First-principles data

| formula | space group | system | functional | remark | result | expt. |
|---|---|---|---|---|---|---|
| rhombohedral Cs$_2$Ag$_3$Bi$_2$ (01$\bar{1}$8) | R$\bar{3}$m, no. 166 | - | r2SCAN meta-GGA | - | E$_{surf}$ 0.14 J/m^2 | - |
| HfMnSi | Pnma | (101) surface | r2SCAN meta-GGA | - | electron work function 3.76 eV | - |
| NiFe2O4 | P4122 | ion: O, by: vacancy, directions: 3 | r2SCAN+U (on a learned potential's structures, which DFT didn't relax again where its forces were small, with any size correction from that potential's own relaxations) | here with no correction for the supercell's size | migration barrier E$_m$ for 3D O diffusion by the vacancy mechanism 1.16 eV | - |
| MnP-type MoAs | - | - | r2SCAN meta-GGA | - | bulk modulus K 179 GPa | - |
| orthorhombic Sr$_2$ZnP$_2$ | Cmc2$_1$, no. 36 | - | HSEsol | - | computed band gap 1.47 eV | - |
| NaMn4N4 | I4/m | - | r2SCAN meta-GGA | - | bulk modulus K 107 GPa | - |
| beta-InSe | P6$_3$/mmc, no. 194 | start: r²SCAN | GW (G₀W₀@r2SCAN) | - | computed band gap 1.46 eV | band gap 1.28 eV |
| monoclinic Mn$_3$Ga$_2$O$_8$ | C2/m, no. 12 | - | HSE06 hybrid DFT | - | computed min. direct gap 2.64 eV | - |
| pyrochlore Ca$_2$Ta$_2$O$_7$ | - | - | HSE06 hybrid DFT | - | smallest HSE06 direct gap between the first and second conduction bands near the band edge (up to 5 eV) 0.00 eV | - |
| Ta7NbW4 | Immm | - | r2SCAN+rVV10 | - | mass density 17.02 g/cm3; energy above the convex hull of competing phases 16 meV atom⁻¹; E$_{coh}$ 8.29 eV atom⁻¹; DOS(E$_F$) 0.90 per eV per atom | - |
| trigonal Mg$_2$ZrIr$_3$ | P$\bar{3}$m1, no. 164 | - | r2SCAN meta-GGA | - | mass density 12.57 g/cm3; energy above the convex hull of competing phases 12 meV atom⁻¹; E$_{coh}$ 5.76 eV atom⁻¹; DOS(E$_F$) 0.31 per eV per atom | - |
| melilite-type Sr$_2$Ga$_2$GeO$_7$ | - | - | r2SCAN+rVV10 | - | average surface energy γ$_{avg}$ of the Wulff particle 1.16 J/m^2; equilibrium morphology flatness 1.309; elongation of the crystal's equilibrium form 1; 5 nm particle formation energy -2.412 eV atom⁻¹ | - |